Ca2ScTaO6 in Fm-3m, on the lattice of Ca2ScBiO6 by HSE (remark: doubtful: two programs disagree under PBEsol) -> calculated band gap 4.66 eV
rhombohedral LiRuS3 in R-3 by PBEsol+DMFT -> calculated band gap 0.00 eV
rhombohedral Ca2TaTiO6 in R3, lattice parameters set to Ca2TaPbO6 values by GGA-PBEsol -> calculated band gap 0.00 eV
monoclinic HfZr2STe5 in Cm by HSE06+D3(BJ) -> calculated band gap 0.00 eV
monoclinic C10H8I2N2Pt in C2/c, under an applied pressure of 4 GPa by HSE03 -> calculated band gap 1.96 eV
fluorite-type PtSn2 in Fm-3m by rSCAN -> calculated band gap 0.00 eV
monoclinic Ni2CuS6 in C2/m, lattice parameters set to Ni2CuSe6 values by r2SCAN+rVV10 -> calculated band gap 0.00 eV
tetragonal Ga2AlP2As in I4/mmm by r²SCAN -> calculated band gap 0.00 eV
hexagonal Rn in P63/mmc by rVV10 -> calculated band gap 4.31 eV
cubic Pt7Cu in Fm-3m, +3% (001) biaxial strain, out-of-plane dimension fixed by HSE -> calculated band gap 0.00 eV
monoclinic Ga4Al2N5As in Cm by BLYP -> calculated band gap 0.00 eV
KRbCd2Ir2Cl12 in C2, +1% uniaxial strain along [100] by GGA-PBEsol -> calculated band gap 2.21 eV
tetragonal KBe4As3 in P4/mmm by SCAN -> calculated band gap 0.74 eV
orthorhombic Ta2SnSe4 in Imm2 by r²SCAN -> calculated band gap 0.00 eV
rhombohedral Na4ZnAs2 in R-3m by vdW-DF-cx -> calculated band gap 0.62 eV
trigonal Ho2CN2O2 in P-3m1, under an applied pressure of 5 GPa by HSE (remark: doubtful: the cells may be in different spin or electronic states, so their differences needn't come from the stated change) -> calculated band gap 5.15 eV
rhombohedral Ru4Si3Ge in R3, uniaxial [1-100] strain of -2.4% by r2SCANh (remark: doubtful) -> calculated band gap 0.51 eV
monoclinic CsUO3Br in P21/m, uniaxially strained by +3% along [010], zero transverse strain by DD-r2SCANH -> calculated band gap 4.95 eV
rhombohedral TiInF6 in R-3 by PBEsol+DMFT -> calculated band gap 1.67 eV
monoclinic CuTi2Te4 in C2/m by HSEsol+SOC -> calculated band gap 0.00 eV
trigonal CdHgZn4S6 in P3m1 by HSE -> calculated band gap 1.81 eV
cubic TiFePtZn in F-43m by HSEsol (remark: doubtful) -> calculated band gap 0.60 eV
hexagonal CoNi5 in P-62m, under biaxial strain of -2% in the (0001) plane by GGA-PBEsol -> calculated band gap 0.00 eV
tetragonal Ga2Al4P3Sb3 in P-4m2, under biaxial strain of -3.6% in the (001) plane by HSE12s -> calculated band gap 0.78 eV
orthorhombic MgRuCuZn in Pmmm by WC -> calculated band gap 0.00 eV
orthorhombic BPH5Br in Cmc21 by HSE06+D3 -> calculated band gap 6.04 eV
C3H5N9 in P-1, +2% biaxial strain in the (001) plane, other dimensions held by LDA -> calculated band gap 3.30 eV
TaAs2 in C2/m, +2.25% shear strain between [010] and [001] by HSE -> calculated band gap 0.00 eV
trigonal Ca3Ga3Si2SbO14 in P321, under biaxial strain of +3% in the (0001) plane by DD-RSH-CAM -> calculated band gap 7.07 eV
Ba3SrTa2O9 in P63/m by TM -> calculated band gap 4.30 eV
antifluorite magnesium germanide by MN12-SX -> calculated band gap 0.71 eV [experimental value: band gap = 0.54 eV (polycrystal)]
carbon dioxide-III, under an applied pressure of 1 GPa by HISS -> calculated band gap 9.43 eV